{"formula": "triclinic Li2PbMnCl6", "sg": "P-1", "case": "120° spiral magnetic order", "xc": "DFT-r2SCAN", "largest spin moment on one atom [μB]": 4.440, "energy relative to the parallel start [meV per Mn atom]": -1.389}
{"formula": "orthorhombic Ni5Au3", "sg": "Cmmm", "xc": "MS-B86bl", "density of states within about 0.2 eV of the Fermi level [states/eV per atom]": 1.264, "spin polarisation near the Fermi level [%]": -74.14, "largest spin moment on one atom [μB]": 0.693}
{"formula": "CaCrF6", "sg": "R-3", "xc": "DFT-PBEsol", "volume [Å³ per atom]": 15.2, "measured": "volume 14.54 Å³/atom (diffraction)"}
{"formula": "cubic NaAg3SnTe4", "sg": "P-43m", "xc": "DFT-HSE06", "theoretical smallest direct gap [eV]": 0.408}